Simulation summary

## BaCu2O2 (I4_1/amd, tetragonal), pressure: 3 GPa
r2SCAN results
relative volume change: -3.705 %

## CdSiSb2 (I-42d, tetragonal)
WC results
volume per atom: 30 A^3/atom

## Sr2AgAuPd2Si4 (C222)
r2SCAN results
electronic DOS in a window of about ±0.2 eV centered on the Fermi energy: 0.382 states/eV per atom

## CaTiV2O8 (I-4m2, tetragonal)
HSE06 results
theoretical direct gap E_g,dir: 3.119 eV

## Hf2Ta3WC6 (P-3m1, trigonal)
SevenNet-l3i5 (machine-learned potential) results
volume per atom: 12 A^3/atom

## Mg2GeZn2O5 (R3m, rhombohedral)
r2SCAN results
remark: without LO-TO splitting
maximum zone-center phonon frequency (no LO-TO splitting): 599 cm-1

## Re3SnGe2 (P6/mmm)
vdW-DF-C09 results
remark: doubtful: it includes the strain energy of another functional's geometry
formation energy: 0.5 eV per atom

## α-Ta, ε_[001] = -1%, uniaxial
r2SCAN results
electrical resistivity at 300 K: 14 uOhm cm
expt.: unstrained Ta (Im-3m): resistivity = 12.5 μΩ cm

## ordered Sr0.5Ca0.5As (P-6m2, hexagonal)
LDA results
volume per atom: 27 A^3/atom

## CsScGeBr6 (P312, trigonal), pressure: 2 GPa
HSE06+BSE results
lowest direct exciton binding energy: 0.864 eV
photon energy of the first optically allowed exciton resonance: 2.618 eV
589 nm refractive index with excitonic contributions included: 2.380

## Ba4Sn2SeS7 (P1, triclinic)
PBEsol results
remark: doubtful: the cells may differ in a second way, such as a distortion that only some of them made, so their differences needn't come from the stated change
average ε_∞: 5.384

## LiMgZrAu (F-43m, cubic)
r2SCAN results
formation energy: -0.4 eV per atom

## MnPd2In (Fm-3m), at 2.5 GPa
LDA results
lowest q = 0 optical phonon frequency ν_opt (minus sign if imaginary): 130.5 cm-1

## Zr2CuSn (P4/mmm), on the lattice of Ti2CuSn
HSE06 results
theoretical band gap: 0.0 eV

## Ti2Rh2Co3Ni (Fmmm), +1.2% uniaxial strain along [001]
r2SCAN+SOC results
electronic DOS in a window of about ±0.2 eV centered on the Fermi energy: 0.905 states/eV per atom

## Ag3As11 (Cm, monoclinic), (001)-plane biaxial strain: +1%
MACE-MPA-0 (machine-learned potential) results
lowest q = 0 optical phonon frequency ν_opt (minus sign if imaginary): 41.07 cm-1

## Lu2O2Se (P-3m1, trigonal)
sX-LDA results
theoretical band gap: 2.6 eV

## ordered Cs0.5Li2.5Bi (P3m1, trigonal)
HSE06 results
remark: without LO-TO splitting
maximum zone-center phonon frequency (no LO-TO splitting): 435 cm-1

## SrInF6 (Fm-3m), on the lattice of CaInF6
PET-MAD-S 1.6 (machine-learned potential) results
remark: without LO-TO splitting
maximum zone-center phonon frequency (no LO-TO splitting): 600 cm-1

## TiSiC2 (P-4m2), -1% uniaxial strain along [001]
PBEsol results
energy relative to the unstrained structure: 0.773 meV atom⁻¹
σ (uniaxial, tension positive): -2.034 GPa

## Zr2MoPd (Fm-3m, cubic)
HSE06 results
electronic DOS in a window of about ±0.2 eV centered on the Fermi energy: 0.354 states/eV per atom

## LaLuZrGa2 (I-4m2, tetragonal), pressure: 4 GPa
r2SCAN+SOC results
theoretical band gap: 0.0 eV

## Ba2H2O2ClBr (P3m1, trigonal)
SevenNet-0 (machine-learned potential) results
elastic stiffness constant C44: 7.48 GPa
ν (Hill average): 0.320
longitudinal wave speed c_L in a polycrystal: 3.156 km/s
transverse elastic wave velocity in the polycrystal: 1.624 km/s
Debye temperature Θ_D from the average sound velocity: 188.1 K

## YAu3P (I4mm, tetragonal)
PET-OMAD-S (machine-learned potential) results
bulk modulus: 120 GPa

## rhombohedral Al4C3, (10-10)-plane biaxial strain: -3%
HSE06 results
theoretical band gap: 1.8 eV
expt.: unstrained Al4C3 (R-3m): band gap = 2.3 eV (single crystal, optical absorption)

## TiSi2C3 (P63mc), +1% uniaxial strain along [0001]
r2SCAN results
cell length a: 3.140 Å
unit cell dimension c: 15.91 Å
crystallographic density D_x: 3.425 g/cm^3
avg. NN distance r_NN: 1.918 Å
shortest C–X distance (X in the first shell): 1.895 Å
maximum first-shell C–neighbour separation r_max: 2.104 Å

## BaMgPt2In (I-4m2, tetragonal)
PBEsol results
formation energy: -0.7 eV per atom

## PdCoIn2 (Fm-3m, cubic)
HSE06 results
electronic DOS in a window of about ±0.2 eV centered on the Fermi energy: 0.211 states/eV per atom
spin polarisation near the Fermi level: -10.54 %
largest local magnetic moment (spin contribution): 1.914 μ_B

## CaGa2P2O7 (R32), on the lattice of CaGa2As2O7
RS-DDH results
theoretical band gap: 5.9 eV

## VP4 (C2/c, monoclinic), (100)-plane biaxial strain: -1.6%
r2SCAN results
remark: without LO-TO splitting
maximum zone-center phonon frequency (no LO-TO splitting): 508 cm-1

## BCl (P4_2/nmc, tetragonal), pressure: 1 GPa
PET-OMat-S+D3(BJ) (machine-learned potential) results
lowest q = 0 optical phonon frequency ν_opt (minus sign if imaginary): 60.55 cm-1

## Pt2IrGe (Fmmm, orthorhombic)
PBEsol results
lowest q = 0 optical phonon frequency ν_opt (minus sign if imaginary): 42.24 cm-1
e-ph coupling constant: 0.408
average distance an electron travels between collisions at 300 K: 3.250 nm